Computed values

Crystal & Symmetry & Case & Method & Remark & Result & measured \\
\hline
Ti$_{2}$TaWCo$_{8}$ & R3m & - & SevenNet-0 (machine-learned potential) & - & Hill-averaged shear modulus G$_{H}$ 61.06 GPa; VRH-averaged elastic modulus E 167.2 GPa; C$_{11}$ 300.9 GPa; C$_{12}$ 169.7 GPa; C$_{13}$ 163.5 GPa; C$_{33}$ 315.9 GPa & - \\
LaYRu$_{4}$P$_{4}$ & C2/m & - & MACE-MPA-0 (machine-learned potential) & - & Hill-averaged shear modulus G$_{H}$ 71.32 GPa; VRH-averaged elastic modulus E 181.2 GPa; isotropic Poisson ratio (VRH) 0.271; aggregate compressional wave velocity V$_{P}$ 5.456 km/s; polycrystalline transverse sound velocity 3.059 km/s; Debye temperature from elastic wave velocities 398.4 K & - \\
L12 FePd3 & Pm-3m & - & EAM (force field) & - & Hill-averaged shear modulus G$_{H}$ 58.63 GPa; VRH-averaged elastic modulus E 160.0 GPa; C$_{11}$ 242.1 GPa; C$_{12}$ 174.0 GPa; C$_{44}$ 84.29 GPa; isotropic Poisson ratio (VRH) 0.364 & C11 = 206 GPa (L12 ordered (Cu3Au type), 80 K), C44 = 90 GPa (L12 ordered (Cu3Au type), 80 K) \\
Li$_{4}$AuInPb$_{2}$ & R$\bar{3}$m & - & PET-OMat-S (machine-learned potential) & - & Hill-averaged shear modulus G$_{H}$ 15.22 GPa; VRH-averaged elastic modulus E 40.38 GPa; C$_{11}$ 67.66 GPa; C$_{12}$ 27.47 GPa; C$_{13}$ 20.96 GPa; C$_{33}$ 75.63 GPa & - \\
CuInO$_{2}$ (copper indium oxide) & P6$_{3}$/mmc & cell parameters taken from CuScO$_{2}$ & PET-MAD-S 1.6 (machine-learned potential) & - & Hill-averaged shear modulus G$_{H}$ 24.28 GPa; VRH-averaged elastic modulus E 69.80 GPa; C$_{11}$ 225.6 GPa; C$_{12}$ 118.4 GPa; C$_{13}$ 169.3 GPa; C$_{33}$ 428.1 GPa & - \\
rutile hafnium(IV) oxide & - & - & PBEsol & doubtful: two programs disagree under PBEsol & Hill-averaged shear modulus G$_{H}$ 106.7 GPa; VRH-averaged elastic modulus E 277.0 GPa; C$_{33}$ 491.6 GPa; isotropic Poisson ratio (VRH) 0.298 & HfO2 (P21/c): shear modulus = 109.2 GPa (powder, sonic resonance at room temperature); HfO2 (monoclinic, P21/c): Young's modulus = 246 GPa (ceramic, 298 K); HfO2 (phase not stated): Poisson's ratio = 0.25 (bulk value) \\
zinc-blende carborundum & - & - & PBEsol & - & Hill-averaged shear modulus G$_{H}$ 187.8 GPa; VRH-averaged elastic modulus E 439.1 GPa; C$_{11}$ 390.2 GPa; C$_{12}$ 136.7 GPa; C$_{44}$ 244.4 GPa & shear modulus = 191 GPa (β), Young's modulus = 410 GPa (β, whisker), C11 = 395 GPa, C12 = 142 GPa (cubic), C44 = 256 GPa (zinc blende (3C, beta), quoted earlier experiment) \\
β′-CdAg & - & - & PET-MAD-S 1.6 (machine-learned potential) & - & Hill-averaged shear modulus G$_{H}$ 15.04 GPa; VRH-averaged elastic modulus E 42.30 GPa; C$_{11}$ 76.93 GPa; C$_{12}$ 74.20 GPa; C$_{44}$ 43.81 GPa; isotropic Poisson ratio (VRH) 0.406 & - \\
Cd$_{2}$HgSeTe$_{2}$ & I$\bar{4}$m2 & - & r²SCAN & - & Hill-averaged shear modulus G$_{H}$ 14.40 GPa; VRH-averaged elastic modulus E 38.93 GPa; C$_{11}$ 68.39 GPa; C$_{12}$ 26.25 GPa; C$_{13}$ 38.03 GPa & - \\
YSiGeTaO8 & I-4m2 & - & SevenNet-0 (machine-learned potential) & - & Hill-averaged shear modulus G$_{H}$ 68.12 GPa; VRH-averaged elastic modulus E 181.7 GPa; C$_{11}$ 320.3 GPa; C$_{12}$ 63.96 GPa; C$_{13}$ 120.2 GPa; C$_{33}$ 420.1 GPa & - \\
ordered HgS$_{0.5}$Se$_{0.5}$ & P$\bar{4}$m2 & - & PBEsol & doubtful & Hill-averaged shear modulus G$_{H}$ 13.19 GPa; VRH-averaged elastic modulus E 36.65 GPa; C$_{11}$ 79.72 GPa; C$_{12}$ 36.21 GPa; C$_{13}$ 50.47 GPa; C$_{33}$ 65.00 GPa & - \\
PbSi5 & P3m1 & - & PET-OMat-S (machine-learned potential) & - & Hill-averaged shear modulus G$_{H}$ 35.66 GPa; VRH-averaged elastic modulus E 90.72 GPa; C$_{11}$ 118.3 GPa; C$_{12}$ 39.13 GPa; C$_{13}$ 37.30 GPa; C$_{33}$ 133.6 GPa & - \\
WSiC2 & P3m1 & - & PET-MAD-S 1.6 (machine-learned potential) & - & Hill-averaged shear modulus G$_{H}$ 81.35 GPa; VRH-averaged elastic modulus E 219.1 GPa; C$_{11}$ 372.6 GPa; C$_{12}$ 158.7 GPa; C$_{13}$ 142.3 GPa; C$_{33}$ 530.6 GPa & - \\
Sr$_{2}$GaBiO$_{6}$ & Fm$\bar{3}$m & - & PBEsol & doubtful & Hill-averaged shear modulus G$_{H}$ 78.61 GPa; VRH-averaged elastic modulus E 198.9 GPa; C$_{11}$ 249.6 GPa; C$_{12}$ 86.60 GPa; C$_{44}$ 76.74 GPa; isotropic Poisson ratio (VRH) 0.265 & - \\
CdZn$_{6}$Se$_{2}$Te$_{5}$ & R3m & - & MACE-MPA-0 (machine-learned potential) & - & Hill-averaged shear modulus G$_{H}$ 19.20 GPa; VRH-averaged elastic modulus E 50.43 GPa; C$_{11}$ 75.67 GPa; C$_{12}$ 32.50 GPa; C$_{13}$ 26.06 GPa; C$_{33}$ 84.42 GPa & - \\
shcherbinaite (divanadium pentoxide) & - & - & r²SCAN & - & Hill-averaged shear modulus G$_{H}$ 34.91 GPa; VRH-averaged elastic modulus E 88.96 GPa; isotropic Poisson ratio (VRH) 0.274; aggregate compressional wave velocity V$_{P}$ 5.757 km/s; polycrystalline transverse sound velocity 3.211 km/s & - \\